{"compound": "rhombohedral InB2N3", "space_group": "R32, No. 155", "method": "r²SCAN+D3(BJ)", "remark": "doubtful", "lattice constant c [Å]": 29.72}
{"compound": "trigonal WMoS2Se2", "space_group": "P3m1, No. 156", "system": "+2% strain along the [11-20] axis, no transverse cell relaxation", "method": "PBE+D3(BJ)", "hole mass (harmonic mean over directions) [m_e]": 0.720, "energy relative to the unstrained cell [meV/atom]": 4.552, "uniaxial stress, positive in tension [GPa]": 4.010}
{"compound": "fcc Pd", "method": "optB86b-vdW", "elastic constant C44 [GPa]": 69.22, "experimental value": "C44 = 71.73 GPa (cubic, single crystal, 300 K)"}
{"compound": "tetragonal BaCaHfTiO6", "space_group": "I-4, No. 82", "system": "(001) in-plane biaxial strain of -1.5%", "method": "LDA", "theoretical smallest direct gap [eV]": 2.888}
{"compound": "trigonal Ga4TeSeS2", "space_group": "P3m1, No. 156", "method": "SevenNet-l3i5+D3(BJ) (machine-learned potential)", "bulk modulus [GPa]": 28}
{"compound": "orthorhombic Sr2ScTaO6", "space_group": "Amm2, No. 38", "method": "PBEsol", "lattice constant a [Å]": 8.138, "lattice constant b [Å]": 5.698, "lattice constant c [Å]": 5.700, "density [g/cm³]": 6.246, "mean distance to the nearest neighbour [Å]": 2.120, "shortest distance from Ta to its first shell of neighbours [Å]": 1.943}
{"compound": "Zr2PtNiSn2", "space_group": "R3m", "system": "+1.5% uniaxial strain along [1-100]", "method": "r2SCAN", "theoretical smallest direct gap [eV]": 1.168}
{"compound": "ferroelectric orthorhombic HfO2", "method": "SevenNet-l3i5 (machine-learned potential)", "energy of formation [eV per atom]": -3.53, "experimental value": "HfO2 (phase not stated): formation enthalpy = -1118 kJ/mol (298 K)"}
{"compound": "hexagonal MnTe", "space_group": "P6_3/mmc, No. 194", "system": "(0001) in-plane biaxial strain of -0.5%", "method": "PBEsol", "remark": "doubtful", "lattice constant c [Å]": 6.214, "experimental value": "unstrained MnTe (NiAs type, P63/mmc): a = 4.12, c = 6.69 Å"}
{"compound": "tetragonal Rb2LiInCl6", "space_group": "P4/mmm, No. 123", "method": "PET-OMat-S (machine-learned potential)", "shear modulus (Hill average) [GPa]": 9.81, "Young's modulus (Hill average) [GPa]": 24.99, "elastic constant C11 [GPa]": 48.86, "elastic constant C12 [GPa]": 11.60, "elastic constant C13 [GPa]": 9.79, "elastic constant C33 [GPa]": 20.26}
{"compound": "YCo9Si4", "space_group": "I4/mcm", "method": "PBE", "volume [Å³ per atom]": 12.1}
{"compound": "tetragonal Cu2Mn2AsSb", "space_group": "P4mm, No. 99", "method": "PBEsol", "net moment [μB per atom]": 0.04}
{"compound": "orthorhombic Ga2PAs", "space_group": "Ima2, No. 46", "method": "PBEsol", "energy of formation [eV per atom]": -0.35}
{"compound": "rhombohedral SrSc2B2O7", "space_group": "R32, No. 155", "method": "r2SCAN", "mean electron mass [electron masses]": 0.62}
{"compound": "CdZnCl4", "system": "2D slab", "method": "r²SCAN+D3(BJ)", "ionization potential [eV]": 8.16}
{"compound": "orthorhombic Pt4Pd2GeSi2", "space_group": "Immm, No. 71", "system": "uniaxial [010] strain of -1.5%", "method": "MS2", "density of states within about 0.2 eV of the Fermi level [states/eV per atom]": 0.272}
{"compound": "cubic WP2", "space_group": "Pa-3, No. 205", "method": "MACE-MPA-0 (machine-learned potential)", "energy of formation [eV per atom]": 0.19}
{"compound": "rhombohedral ScGaZnO4", "space_group": "R3m, No. 160", "method": "PBE", "remark": "without LO-TO splitting", "top optical phonon [cm⁻¹]": 625}
{"compound": "CaCu5-type LaCo5", "space_group": "P6/mmm", "method": "PBE", "density of states within about 0.2 eV of the Fermi level [states/eV per atom]": 1.520, "spin polarisation near the Fermi level [%]": -80.11, "largest spin moment on one atom [μB]": 1.441, "experimental value": "ordered moment = 1.76 μB (for Co, 293 K, time-of-flight neutron powder diffraction)"}
{"compound": "Pt2Al3", "space_group": "P63/mmc", "method": "PBE", "energy of formation [eV per atom]": -0.84, "experimental value": "Pt2Al3 (P-3m1): formation enthalpy = -475 kJ/mol (quoted from the de Boer and Pretorius compilations)"}
{"compound": "tetragonal TiTaAl2", "space_group": "P4/mmm, No. 123", "method": "SCAN", "remark": "doubtful: it includes the strain energy of another functional's geometry", "energy of formation [eV per atom]": -0.36}
{"compound": "rhombohedral Al2AsSb", "space_group": "R3m, No. 160", "system": "(0001) in-plane biaxial strain of +0.75%", "method": "PBE", "lowest optical phonon at the zone centre (negative if imaginary) [cm⁻¹]": 60.50}
{"compound": "trigonal RuIrNiSi6", "space_group": "P3m1, No. 156", "method": "MACE-MPA-0 (machine-learned potential)", "shear modulus (Hill average) [GPa]": 23.22, "Young's modulus (Hill average) [GPa]": 66.57, "elastic constant C11 [GPa]": 188.9, "elastic constant C12 [GPa]": 146.4, "elastic constant C13 [GPa]": 151.7, "elastic constant C33 [GPa]": 249.5}
{"compound": "rhombohedral Pb5S3Se2", "space_group": "R-3m, No. 166", "method": "PW91", "theoretical smallest direct gap [eV]": 0.270}
{"compound": "orthorhombic LaMnSi2", "space_group": "Cmcm, No. 63", "system": "(100) in-plane biaxial strain of -3%", "method": "LDA", "net moment [μB per atom]": 0.38, "experimental value": "unstrained LaMnSi2 (Cmcm): saturation moment per atom = 0.45 μB (powder, 4.2 K, magnetisation extrapolated to infinite field)"}
{"compound": "rhombohedral SrAl2SnO6", "space_group": "R32, No. 155", "method": "SevenNet-l3i5 (machine-learned potential)", "remark": "without LO-TO splitting", "top optical phonon [cm⁻¹]": 780}
{"compound": "monoclinic HfTi3Si2Ge2", "space_group": "Pm, No. 6", "system": "pressurized to 3 GPa", "method": "LDA", "density of states within about 0.2 eV of the Fermi level [states/eV per atom]": 0.272}
{"compound": "Sn3Ge4C", "space_group": "P3m1", "system": "-2.25% biaxial strain in the (10-10) plane", "method": "SevenNet-0 (machine-learned potential)", "volume [Å³ per atom]": 23.7}
{"compound": "B2 IrAl", "method": "MACE-MPA-0 (machine-learned potential)", "volume [Å³ per atom]": 13.6}
{"compound": "orthorhombic Hf3V2N5", "space_group": "Immm, No. 71", "method": "PBE", "remark": "doubtful", "net moment [μB per atom]": 0.10}
{"compound": "rhombohedral HfTaC2", "space_group": "R-3m, No. 166", "method": "PBEsol", "resistivity times mean free path, ρλ (in the basal plane) [10⁻¹⁶ Ω m²]": 10.38, "resistivity times mean free path, ρλ (along c) [10⁻¹⁶ Ω m²]": 9.506}
{"compound": "monoclinic GeSiO4", "space_group": "C2, No. 5", "system": "(001) in-plane biaxial strain of +1.6%", "method": "PBE0@PBE", "theoretical smallest direct gap [eV]": 7.047}